Computed values

Formula & Symmetry & System & Theory & Remark & Calculated E$_g$ [eV] & expt. \\
\hline
BaInSnH & No. 156 & - & SCAN & - & 0.28 & - \\
epsilon-InSe & P-6m2 & +2.25% shear strain between [1-100] and [0001] & HSE06+D3 & - & 1.22 & unstrained InSe (P-6m2): band gap 1.31 eV (4 K, near-band-edge photoluminescence peak) \\
Zr$_2$TaSiC$_4$ & No. 156 & +3% (11$\bar{2}$0) biaxial strain & HSE06 & - & 0.00 & - \\
Ti3Ru & Immm & -1% biaxial strain in the (001) plane & r2SCAN & - & 0.00 & - \\
VSTe & No. 187 & - & HSE06+D3(BJ) & - & 0.00 & - \\
Na$_2$TeCl$_4$I$_2$ & No. 87 & - & r2SCAN-L & - & 1.31 & - \\
MgZn3Zr4Bi4 & I4mm & - & HSE06 & - & 0.00 & - \\
Sr$_2$RuRhFe$_2$Si$_4$ & No. 21 & - & HSE06 & - & 0.00 & - \\
La$_2$RuCu$_3$ & No. 166 & - & HSE06 & - & 0.00 & - \\
Ir2PtNi & Pmmm & - & LDA & - & 0.00 & - \\
SrTa2O6 & C2/m & on the lattice of CaTa2O6 & r2SCAN+rVV10 & - & 4.61 & unstrained SrTa2O6 (phase not stated): band gap 4.4 eV (powder) \\
Pr2AlNiO6 & R-3 & - & HSE06 & doubtful: the run may have ended in a false, metastable or unconverged electronic or spin state & 0.00 & - \\
Ta$_2$CuPdAl$_2$ & No. 12 & - & LDA & - & 0.00 & - \\
LiCuGa$_2$SeS$_3$ & No. 1 & - & HSE06 & - & 2.73 & - \\
Te2As2S & R-3m & at 1 GPa & LDA (VWN) & - & 0.37 & - \\
PbMgSnS$_3$ & No. 156 & - & HSE06 & - & 0.50 & - \\
InTe & C2/m & - & GW (G₀W₀@r2SCAN) & - & 1.13 & InTe (I4/mcm): band gap 0.22 eV (polycrystal, optical absorption) \\
TiSi$_5$C$_6$ & No. 156 & - & HISS & - & 1.95 & - \\
BaSrMgAs$_2$ & No. 36 & under an applied pressure of 1.5 GPa & GLLB-SC & - & 2.08 & - \\
MnCo$_2$Sn & No. 123 & - & HSE06 & - & 0.00 & - \\
Sc$_2$TiN$_3$ & No. 164 & constrained to the Sc$_2$HfN$_3$ lattice & PBEsol & - & 0.00 & - \\
Li$_2$Tl$_2$STe$_3$ & No. 5 & +0.5% (001) biaxial strain & GW (G₀W₀@r2SCAN) & - & 1.53 & - \\
LaIn2Al & P4/mmm & - & HSE06 & - & 0.00 & - \\
Bi2TeO6 & Ccce & - & GW (G₀W₀@HSE06) & - & 3.28 & - \\
InAlO3 & R3m & +1% uniaxial strain along [11-20] & DD-PBE0 & - & 4.56 & - \\
Si$_4$GeSn$_3$ & No. 3 & +2.4% [001] uniaxial strain & PBEsol & - & 0.00 & - \\
K$_6$O$_2$S & No. 162 & under an applied pressure of 1.5 GPa & SG4 & - & 1.06 & - \\
orthorhombic NiGe & Pnma & -3% biaxial strain in the (001) plane & LDA & - & 0.00 & - \\
Mg$_2$CdO$_3$ & No. 164 & -1.6% (10$\bar{1}$0) biaxial strain & HSE06 & - & 3.57 & - \\
NiZrF$_6$ & No. 225 & - & HSE06 & - & 6.35 & - \\
rhombohedral BaTiO$_3$ & - & +0.8% (11$\bar{2}$0) biaxial strain & HSE06 & - & 4.04 & BaTiO3 (P4mm): band gap 3.2 eV (undoped) \\
CuHg$_2$GaSe$_3$S & No. 8 & - & HSE06 & - & 0.65 & - \\